Calculated properties

According to r2SCAN+rVV10, TiVO₄ in Cmc2₁ (remark: the magnetic order is undecided) has a net spin moment of 0.17 Bohr magnetons per atom.
At the HSE06 hybrid DFT level, Na₂FeO₃ in C2 shows a net spin moment of 0.00 Bohr magnetons per atom.
According to r2SCAN meta-GGA, Hf₃Zr₅Si₈O₃₂ in C222 has a net spin moment of 0.00 Bohr magnetons per atom.
At the r2SCAN+rVV10 level, Cs4KBr5 in R-3m shows a net spin moment of 0.00 Bohr magnetons per atom.
According to r2SCAN meta-GGA, IrZn in P63/mmc has a net spin moment of 0.00 Bohr magnetons per atom.
According to r2SCAN meta-GGA, GdIrSn in P6̄2m has a net spin moment of 2.43 Bohr magnetons per atom.
At the r2SCAN meta-GGA level, Ba₃Pt₃F₁₆ in P1̄ shows a net spin moment of 0.00 Bohr magnetons per atom.
At the HSE06 hybrid DFT level, CsAuO₂ in Cmcm shows a net spin moment of 0.00 Bohr magnetons per atom.
At the DFT (PBE) level, BeMnO₃ in R3̄c shows a net spin moment of 0.00 Bohr magnetons per atom.
According to r2SCAN meta-GGA, LaY₂Ni₉ in R3̄m has a net spin moment of 0.14 Bohr magnetons per atom.
According to r2SCAN+U, CaMnO2 in C2/c has a net spin moment of 0.00 Bohr magnetons per atom.
At the PBE0 level, BaSiO3 in P21 shows a net spin moment of 0.00 Bohr magnetons per atom.
According to r2SCAN+U, NiCoFe₄O₈ in R3m has a net spin moment of 0.64 Bohr magnetons per atom. In the lab, Co0.5Ni0.5Fe2O4 (cubic spinel, Fd-3m) shows a saturation moment per atom of 0.3471 μB (nanostructure, 10 K, vibrating sample magnetometry).
At the DFT (PBE) level, SrGa₂SiSe₆ in P1 shows a net spin moment of 0.00 Bohr magnetons per atom.
At the r2SCAN meta-GGA level, GeIrO₄ in I4₁md shows a net spin moment of 0.00 Bohr magnetons per atom.
According to r2SCAN meta-GGA, Mn2NiAuBi2 in P-4m2 has a net spin moment of 1.51 Bohr magnetons per atom.